formula  space group  case  theory  V/N [Å³ per atom]  experiment
Li3MgPd4Zn4  Cm  -  r2SCAN+D3(BJ)-ATM+SOC  14  -
Cu3ClI2  Imm2  -  PBEsol+D3(BJ)  23  -
YSn2  Cmcm  -  vdW-DF3-opt2  26  -
Pd6InGe  No. 69  -  r²SCAN  16  -
ordered TaMo0.5W0.5SiC3  No. 8  biaxial ε∥ = +1.2%, (001) plane  r2SCAN+D3(BJ)-ATM  12  -
Ca2GdIr  No. 63  -  r²SCAN  30  -
InAl2P3  No. 12  under an applied pressure of 1 GPa  r²SCAN  22  -
PbRu2S6  P-31m  at 6 GPa  SCAN+rVV10  18  -
NbRu5Ge4  No. 123  -  GGA-PBEsol  14  -
Ba4Pt  No. 221  biaxial ε∥ = +1.5%, (001) plane  r2SCAN+rVV10  52  -
Ce4PdPtN4  No. 65  -  GGA-PBEsol  16  -
YMnCoGe2  No. 119  -  GGA-PBEsol  16  -
KRb3Li4Te4  P-1  -  r²SCAN  32  -
CsScH2P2O8  No. 14  -  r²SCAN  13  volume 12.88 Å³/atom (295 K, diffraction)
ordered Zr0.75Ti0.25O2  No. 215  under an applied pressure of 7.5 GPa  TM  11  -
Ta3Nb4C2N5  No. 160  under an applied pressure of 4 GPa  GGA-PBEsol  11  -